Within DFT (PBEsol), SrGa₄O₇ (C2/c, #15) (under uniaxial strain of +1.5% in the [010] direction, other dimensions fixed) is found to have a frequency of the lowest Γ-point optical mode (negative values denote imaginary frequencies) of 72.75 cm⁻¹, a ⟨ε∞⟩ of 3.383 and a n∞ (orientational average) of 1.839.

Within PET-OMAD-S+D3(BJ) (machine-learned potential), ScVO₄ (P2/c, #13) is found to have a bulk elastic modulus of 179 GPa. In the lab, ScVO4 (zircon, I41/amd) shows a bulk modulus of 178 GPa (300 K, high-pressure powder XRD).

MgHgSn₂As₃P (P1, #1) ((001)-plane biaxial strain: +0.75%) was studied in r2SCAN meta-GGA, where its cell parameter a equals 6.089 angstrom, its cell length b equals 6.133 angstrom, its cell length c equals 7.285 angstrom, its theoretical density equals 5.428 g/cm³, its avg. NN distance rNN equals 2.576 angstrom and its minimum first-shell distance around Mg equals 2.550 angstrom.

Within MS-PBEl, ZrPbO₄ (I4₁/a, #88) is found to have an orientationally averaged effective hole mass (harmonic average) of 3.092 m₀.

Within HSE06 hybrid DFT, Ba₂Cd₆BiSb (Amm2, #38) is found to have an E_form of -0.49 eV per atom.

AgNi₇ (P4/mmm, #123) was studied in DFT (PBEsol), where its volume per atom equals 11.2 Å³ per atom.

Within DFT (PBEsol), YLu₃Zn₂In₂ (P4̄m2, #115) is found to have a bulk elastic modulus of 71 GPa.

Within HSE06 hybrid DFT, BaO (P4₂/mnm, #136) is found to have a calculated band gap of 2.81 eV. In experiments on BaO (NaCl structure, Fm-3m), the band gap is 3.98 eV (2 K, direct, at X).

Within r2SCAN+rVV10, Ge2TeSe6 (C2/m) is found to have an E_form of -0.10 eV per atom.

Within WC, TiNb2Mo3 (P4/mmm) is found to have a calculated band gap of 0.00 eV.

B31 NiSi (ε_[100] = +1%, uniaxial) was studied in SevenNet-l3i5 (machine-learned potential), where its energy difference ΔE with respect to the unstrained lattice equals 0.317 meV/atom and its uniaxial stress σ (positive in tension) equals 0.810 GPa.

MgSiPSb (I212121) was studied in BEEF-vdW (remark: without LO-TO splitting), where its highest optical phonon frequency at Γ equals 412 cm⁻¹.

Within r2SCAN meta-GGA, NbRhPb (F4̄3m, #216) is found to have a frequency of the lowest Γ-point optical mode (negative values denote imaginary frequencies) of 159.8 cm⁻¹, a κl,avg (300 K) of 12.26 W/(m·K) and an average κL at 300 K (isotopically pure) of 12.29 W/(m·K).

CaMg₂Zn₃ (P4/mmm, #123) was studied in r2SCAN meta-GGA (remark: without LO-TO splitting), where its highest optical phonon frequency at Γ equals 248 cm⁻¹.

ScInPbCl₆ (P312, #149) was studied in DFT-LDA (remark: doubtful: it relaxed to a cell whose proportions differ from the given one's by over 8%), where its ΘD (elastic) equals 130.1 K.

Li2Ga2Se3S (C2) was studied in HSE06 hybrid DFT, where its highest Γ-point phonon frequency of the simulation cell equals 359.6 cm⁻¹ and its LiGaS₂–LiGaSe₂ mixing energy (I4̄2d endmembers as reference) equals 3.224 meV/atom.